Calculated properties

Compound; Space group; Functional; Result; expt.
CuGaTeSe; No. 24; HSE06; computed E_g (direct) 1.23 eV; CuGaTeSe (I-42d): band gap 1.4 eV (film, optical transmittance and reflectance)
LiAgSe; No. 216; r²SCAN; "crystal density 5.33 g cm⁻³; decomposition energy ΔE_d (compound minus competing phases) 26 meV/atom; E_coh per atom 3.08 eV atom⁻¹"; -
Sr₁₀Ce₂Cu₃O₆N₆; No. 71; r²SCAN; "decomposition energy ΔE_d (compound minus competing phases) 73 meV/atom; E_coh per atom 4.87 eV atom⁻¹; density of states at the Fermi level 0.19 per eV per atom"; -
KNiCu5AlAs2; R3m; r²SCAN; V/N 15.9 Å³ per atom; -